Simulation summary

La3P2Te [Immm] was studied in vdW-DF3-opt2, where its mean atomic volume equals 29 Å3/atom.
As measured, TiO2 (P42/mnm) has a volume of 10.41 Å³/atom (diffraction). pyrite titania was studied in rigid-ion Morse (force field), where its mean atomic volume equals 10 Å3/atom.